Computed values

Crystal  Symmetry  System  Functional  Remark  Calculated VBM–CBM gap [eV]  experiment
AlInO₃  R3c  -  PBEsol  -  2.63  -
In₂AlAsSb₂  I4̄m2  -  PBE  doubtful: the gap is so narrow that the bands may be crossed or inverted  0.10  -
beta-Si3N4  P63/m  +3% shear strain between [11-20] and [1-100]  PBE  -  4.31  unstrained Si3N4 (amorphous): band gap 5.0 eV (298 K)
HfSnSeS₃  -  two-dimensional (2D) nanosheet, -1% uniaxial strain along a shortest lattice vector  PBE  -  0.00  -
GeBi₂S₂Te₂  Cm  at 4 GPa  HSE06  -  0.38  -
PbSi₂  C2/m  -  rSCAN  -  0.00  -
Ti4AlN3  P63/mmc  +2% biaxial strain in the (0001) plane, other dimensions held  WC  -  0.00  unstrained Ti4AlN3 (P63/mmc): band gap 0 eV (a metal, no gap)
Cu₂AlGaO₄  P3̄m1  at 3 GPa  HSEsol  -  2.96  CuAl0.5Ga0.5O2 (alloy, R-3m) at ambient pressure: band gap 2.84 eV (optical absorption)
Ga₂B₃P₅  Imm2  -1.2% uniaxial strain along [001]  HSE06@PBE  -  1.18  -
zirconium disulphide  Fm3̄m  -  r2SCAN  doubtful: the gap is so narrow that the bands may be crossed or inverted  0.13  ZrS2 (P-3m1): band gap 1.7 eV
PbHgZnTe₃  P3m1  -  HSE06  -  1.09  -
In3GaAs4  R3m  -  PBE+D3(BJ)  -  0.00  In3GaAs4 (alloy, F-43m): band gap 0.57 eV (13 K, photoluminescence)
NaLiNb₂O₆  R3  -  PBEsol  -  3.27  -
Ru₂CoPtAl₄  P4/mmm  -  WC  -  0.00  -
LiSbO₂  R3̄m  -  GW (G0W0@PBE)  -  1.09  -
Na₄Br₃Cl  Pm3̄m  -1% biaxial strain in the (001) plane  optB88-vdW  -  4.56  -